{"compound": "Ga₄Zr₇C₅", "space_group": "P-3m1", "method": "r2SCAN", "atomic volume [Å3/atom]": 15.6}
{"compound": "MgCdSe2", "space_group": "P-4m2", "method": "r²SCAN+rVV10", "atomic volume [Å3/atom]": 27.1}
{"compound": "columbite-type nickel(II) niobate", "observed": "volume 11.16 Å³/atom (diffraction)", "method": "r²SCAN+U+rVV10", "atomic volume [Å3/atom]": 11.1}
{"compound": "MgSi2B12", "space_group": "Pnma", "observed": "volume 9.35 Å³/atom (diffraction)", "method": "r2SCAN", "atomic volume [Å3/atom]": 9.4}
{"compound": "Sb₂F₃", "space_group": "R3", "method": "r²SCAN+rVV10", "atomic volume [Å3/atom]": 22.9}
{"compound": "Mo₂VO₆", "space_group": "P4₂/mnm", "method": "r2SCAN", "atomic volume [Å3/atom]": 10.6}
{"compound": "TiSn4O6", "space_group": "P-421c", "method": "PBEsol", "atomic volume [Å3/atom]": 19.6}
{"compound": "Zr3Ti6SbO20", "space_group": "P1", "method": "r2SCAN", "atomic volume [Å3/atom]": 10.9}
{"compound": "ordered Cd₀.₂₅Zn₀.₇₅SnN₂", "space_group": "P-4m2", "method": "r²SCAN+rVV10", "atomic volume [Å3/atom]": 13.8}
{"compound": "Cu₂Cs₃Cl₅", "space_group": "Pnma", "observed": "volume 31.67 Å³/atom (diffraction)", "method": "r2SCAN", "atomic volume [Å3/atom]": 32.1}
{"compound": "Mo₅OsLi₁₂O₂₄", "space_group": "P1", "method": "HSE06", "atomic volume [Å3/atom]": 13.4}
{"compound": "TaMn₂Cu₃O₆", "space_group": "C2/m", "method": "HSE06", "atomic volume [Å3/atom]": 12.8}
{"compound": "TaZrSi₃S", "space_group": "Cmcm", "method": "r2SCAN", "atomic volume [Å3/atom]": 16.0}
{"compound": "Ga₃Zr₆Sc₂C₄Cl", "space_group": "P-6m2", "method": "r2SCAN", "atomic volume [Å3/atom]": 16.7}
{"compound": "tantalum trisulphide", "space_group": "P-1", "observed": "TaS3 (P21/m): volume 18.55 Å³/atom (293 K, diffraction)", "method": "r²SCAN+rVV10", "atomic volume [Å3/atom]": 19.0}
{"compound": "Ca₅TlGe₉O₂₄", "space_group": "P1", "method": "HSE06", "atomic volume [Å3/atom]": 11.8}
{"compound": "Au₅Cu₂Pt", "space_group": "P4/mmm", "method": "r2SCAN", "atomic volume [Å3/atom]": 15.8}
{"compound": "Cd₂Ca₅O₇", "space_group": "R-3m", "method": "r²SCAN+rVV10", "atomic volume [Å3/atom]": 13.4}
{"compound": "Zr5In4", "space_group": "I4/mmm", "method": "PBEsol", "atomic volume [Å3/atom]": 21.7}
{"compound": "CsRbSn2P2", "space_group": "Pmc21", "method": "r2SCAN", "atomic volume [Å3/atom]": 34.5}
{"compound": "CaNiZn2", "space_group": "Cmcm", "method": "r2SCAN", "atomic volume [Å3/atom]": 17.9}
{"compound": "V₂SiO₄", "space_group": "Pnma", "method": "r2SCAN", "atomic volume [Å3/atom]": 10.9}
{"compound": "Sc3Ti3C5", "space_group": "Cm", "method": "r2SCAN", "atomic volume [Å3/atom]": 12.6}
{"compound": "Mg22Ti6O27", "space_group": "Cmmm", "method": "r2SCAN", "atomic volume [Å3/atom]": 9.5}
{"compound": "copper(II) telluride", "space_group": "P-3m1", "observed": "CuTe (Pmmn): volume 22.45 Å³/atom (diffraction)", "method": "r²SCAN+rVV10", "atomic volume [Å3/atom]": 23.5}
{"compound": "AgPH2", "space_group": "I422", "method": "r2SCAN", "atomic volume [Å3/atom]": 16.7}
{"compound": "Fe₆MoSb₄", "space_group": "I4mm", "method": "r2SCAN", "atomic volume [Å3/atom]": 18.3}
{"compound": "MgAg3", "space_group": "I4/mmm", "observed": "MgAg3 (Pm-3m): volume 17.34 Å³/atom (diffraction)", "method": "r2SCAN", "atomic volume [Å3/atom]": 17.4}
{"compound": "h-boron nitride", "observed": "volume 9.04 Å³/atom (diffraction)", "method": "r²SCAN+D4", "atomic volume [Å3/atom]": 8.9}
{"compound": "ordered Cs₁.₅Rb₁.₅In₃Sb₂Te₄", "space_group": "P-1", "method": "r²SCAN+rVV10", "atomic volume [Å3/atom]": 39.9}
{"compound": "Ta₅Cs₆SbSi₆S₃₀", "space_group": "P1", "method": "HSEsol", "atomic volume [Å3/atom]": 26.0}
{"compound": "ζ-niobia", "observed": "volume 11.91 Å³/atom (diffraction)", "method": "r²SCAN+rVV10", "atomic volume [Å3/atom]": 11.9}